Simulation summary

We ran optB88-vdW on theta-CuAl$_{2}$ and found that its bulk modulus is 94 GPa. Experiment gives it a bulk modulus of 113.4 GPa (4.2 K, ultrasonic pulse-echo).
We ran DFT (PBE) on tetragonal Mo$_{2}$N and found that its elastic constant C33 is 380 GPa, its elastic constant C44 is 50.2 GPa and its elastic constant C66 is 149 GPa.
We ran MS2 on rock-salt BaS (space group Fm-3m) and found that its bulk modulus is 45 GPa. As measured, BaS (Fm-3m) has a bulk modulus of 55.6 GPa.
When marcasite-type RuSb$_{2}$ is calculated with r²SCAN+rVV10, the volume is 21.3 Å³ per atom. In experiments on RuSb2 (Pnnm), the volume is 21.05 Å³/atom (diffraction).
We ran SCAN on Rh2Si (space group Pnma) and found that its energy of formation is -0.81 eV per atom.
When rhodochrosite (MnCO3) (space group R-3c) is calculated with SCAN, the lattice constant a is 4.759 Å and the lattice constant c is 15.500 Å. In the lab, it shows a = 4.74 Å (rhodochrosite).
When monoclinic TlGaSe$_{2}$ is calculated with r²SCAN+D4, the energy of formation is -0.70 eV per atom.
When orthorhombic PbVO$_{3}$Cl (space group Pnma, orthorhombic) (after r2SCAN+rVV10 structural relaxation) is calculated with r²SCANh, the calculated least direct gap is 3.12 eV. Experiment gives it a band gap of 2.25 eV (powder, diffuse reflectance).